Simulation summary

FePd (space group #166), under biaxial strain of -2% in the (0001) plane
functional: DFT (PBEsol)
unit-cell edge length a: 2.626 Å
lattice parameter c: 13.06 Å
crystal density: 10.37 g/cm³
mean NN distance: 2.626 Å
shortest Pd–neighbor distance in the first coordination shell: 2.626 Å
maximum first-shell bond length around palladium: 2.653 Å

BaPbS2 (space group R-3m)
functional: DFT (PBEsol)
unit-cell edge length a: 4.348 Å
lattice parameter c: 21.19 Å
crystal density: 5.868 g/cm³
mean NN distance: 3.044 Å
shortest Pb–neighbor distance in the first coordination shell: 3.017 Å
maximum first-shell bond length around lead: 3.017 Å

HfTiSi₄ (space group #38), uniaxial strain ε = +0.75% along [100]
functional: DFT (PBE)
unit-cell edge length a: 3.644 Å
length of lattice vector b: 3.605 Å
lattice parameter c: 14.10 Å
crystal density: 6.074 g/cm³
mean NN distance: 2.544 Å
shortest Si–neighbor distance in the first coordination shell: 2.415 Å

HfSnGe₂O₈ (space group #82), uniaxial strain ε = +1.6% along [001]
functional: DFT (PBEsol)
unit-cell edge length a: 4.816 Å
lattice parameter c: 10.76 Å
crystal density: 7.594 g/cm³
mean NN distance: 1.837 Å
shortest Hf–neighbor distance in the first coordination shell: 2.090 Å
maximum first-shell bond length around hafnium: 2.281 Å

Co₄Nb₄Ge₇ (space group #139)
functional: DFT (PBE)
unit-cell edge length a: 12.96 Å
lattice parameter c: 5.142 Å

Sc₂InGaO₆ (space group #146)
functional: DFT (PBEsol)
unit-cell edge length a: 5.293 Å
lattice parameter c: 13.98 Å
crystal density: 5.441 g/cm³
mean NN distance: 2.016 Å

ZnGaPS (space group #160)
functional: DFT (PBEsol)
unit-cell edge length a: 3.818 Å
lattice parameter c: 18.74 Å
crystal density: 4.171 g/cm³
mean NN distance: 2.331 Å
shortest S–neighbor distance in the first coordination shell: 2.341 Å
maximum first-shell bond length around sulfur: 2.355 Å

AlB₅As₆ (space group #6), under biaxial strain of +2% in the (100) plane
functional: rev-vdW-DF2
unit-cell edge length a: 6.066 Å
length of lattice vector b: 3.561 Å
lattice parameter c: 8.807 Å
crystal density: 4.631 g/cm³
mean NN distance: 2.132 Å
shortest As–neighbor distance in the first coordination shell: 2.062 Å

In2TeS (space group Fmmm), +1% biaxial strain in the (001) plane
functional: r2SCAN meta-GGA
unit-cell edge length a: 7.055 Å
length of lattice vector b: 11.87 Å
lattice parameter c: 11.69 Å
crystal density: 5.287 g/cm³
mean NN distance: 2.839 Å
shortest Te–neighbor distance in the first coordination shell: 2.827 Å

HfZrSe2Te2 (space group Pm)
functional: PBE+D3(BJ)
unit-cell edge length a: 6.360 Å
length of lattice vector b: 3.795 Å
lattice parameter c: 6.585 Å
crystal density: 7.133 g/cm³
mean NN distance: 2.734 Å
interaxial angle β in the conventional cell: 90.06 °

TiVSi₄ (space group #22), at p = 3 GPa
functional: DFT (PBE)
unit-cell edge length a: 4.663 Å
length of lattice vector b: 8.063 Å
lattice parameter c: 8.421 Å
crystal density: 4.430 g/cm³
mean NN distance: 2.489 Å
shortest Ti–neighbor distance in the first coordination shell: 2.507 Å

Ru₂GeSi (space group #4), uniaxial strain ε = -2.25% along [010]
functional: DFT (PBE)
unit-cell edge length a: 4.850 Å
length of lattice vector b: 4.708 Å
lattice parameter c: 4.864 Å
crystal density: 9.057 g/cm³
mean NN distance: 2.421 Å
shortest Ge–neighbor distance in the first coordination shell: 2.448 Å

K3ZnH5 (space group I4/mcm), -1.5% biaxial strain in the (001) plane
functional: DFT (PBEsol)
unit-cell edge length a: 7.237 Å
lattice parameter c: 11.10 Å
crystal density: 2.145 g/cm³
mean NN distance: 2.109 Å
shortest H–neighbor distance in the first coordination shell: 1.642 Å
maximum first-shell bond length around hydrogen: 2.774 Å
experimental value: unstrained K3ZnH5 (I4/mcm): a = 7.582, c = 11.167 Å (diffraction)

HfW3Mo2N6 (space group P-3m1), +1% biaxial strain in the (0001) plane
functional: DFT (PBEsol)
unit-cell edge length a: 2.883 Å
lattice parameter c: 17.12 Å
crystal density: 13.55 g/cm³
mean NN distance: 2.183 Å
shortest Hf–neighbor distance in the first coordination shell: 2.262 Å
maximum first-shell bond length around hafnium: 2.262 Å

Zr₃TiN₄ (space group #123)
functional: DFT (PBE)
unit-cell edge length a: 3.204 Å
lattice parameter c: 9.033 Å
crystal density: 6.761 g/cm³
mean NN distance: 2.207 Å
shortest N–neighbor distance in the first coordination shell: 2.183 Å
maximum first-shell bond length around nitrogen: 2.334 Å

6H-SiC (space group P63mc), +2.4% biaxial strain in the (11-20) plane
functional: DFT (PBEsol)
unit-cell edge length a: 3.131 Å
lattice parameter c: 15.48 Å
crystal density: 3.089 g/cm³
mean NN distance: 1.901 Å
shortest Si–neighbor distance in the first coordination shell: 1.901 Å
maximum first-shell bond length around silicon: 1.934 Å
experimental value: unstrained SiC (α (6H), P63mc): density = 3.2 g/cm³; unstrained SiC (α, hexagonal, P63mc): a = 3.073, c = 15.07 Å

BaTi₂HfO₆ (space group #155), at p = 3 GPa
functional: DFT (PBEsol)
unit-cell edge length a: 5.559 Å
lattice parameter c: 13.16 Å
crystal density: 7.180 g/cm³
mean NN distance: 2.018 Å
shortest Hf–neighbor distance in the first coordination shell: 2.024 Å
maximum first-shell bond length around hafnium: 2.024 Å

BaCO₃ (space group #194)
functional: DFT (PBEsol)
unit-cell edge length a: 5.436 Å
lattice parameter c: 5.445 Å
crystal density: 4.704 g/cm³
mean NN distance: 1.588 Å
minimum nearest-neighbour distance for Ba: 2.731 Å
experimental value: BaCO3 (witherite, Pnma): density = 4.29 g/cm³ (specific gravity)

NaVW₂O₈ (space group #13)
functional: PBE+U
unit-cell edge length a: 10.03 Å
length of lattice vector b: 5.805 Å
lattice parameter c: 5.114 Å
interaxial angle β in the conventional cell: 90.70 °

Y₃Sc₂Al₃N₈ (space group #8)
functional: DFT (PBEsol)
unit-cell edge length a: 20.78 Å
length of lattice vector b: 3.173 Å
lattice parameter c: 5.540 Å
crystal density: 5.025 g/cm³
mean NN distance: 2.177 Å
interaxial angle β in the conventional cell: 96.06 °

shandite Ni₃Sn₂S₂, under biaxial strain of +3% in the (11-20) plane
functional: DFT (PBEsol)
unit-cell edge length a: 5.509 Å
lattice parameter c: 13.43 Å
crystal density: 6.940 g/cm³
mean NN distance: 2.318 Å
shortest S–neighbor distance in the first coordination shell: 2.171 Å
maximum first-shell bond length around sulfur: 2.182 Å
experimental value: unstrained Ni3Sn2S2 (R-3m): a = 5.465, c = 13.196 Å (powder X-ray diffraction); unstrained Ni3Sn2S2 (rhombohedral, R-3m): density = 6.97 g/cm³ (calculated from X-ray cell)

ZrHfO₄ (space group #123), at p = 5 GPa
functional: DFT (PBEsol)
unit-cell edge length a: 3.552 Å
lattice parameter c: 5.023 Å
crystal density: 8.746 g/cm³
mean NN distance: 2.173 Å
shortest Zr–neighbor distance in the first coordination shell: 2.178 Å
maximum first-shell bond length around zirconium: 2.178 Å

FePtAuNi (space group #47), at p = 2 GPa
functional: DFT (PBE)
unit-cell edge length a: 3.698 Å
length of lattice vector b: 3.829 Å
lattice parameter c: 3.973 Å
crystal density: 14.95 g/cm³
mean NN distance: 2.662 Å
shortest Ni–neighbor distance in the first coordination shell: 2.662 Å

La₂MnSnO₆ (space group #12), uniaxial strain ε = +1% along [100]
functional: DFT (PBEsol)
unit-cell edge length a: 10.08 Å
length of lattice vector b: 5.660 Å
lattice parameter c: 5.731 Å
crystal density: 6.819 g/cm³
mean NN distance: 2.129 Å
shortest Sn–neighbor distance in the first coordination shell: 2.068 Å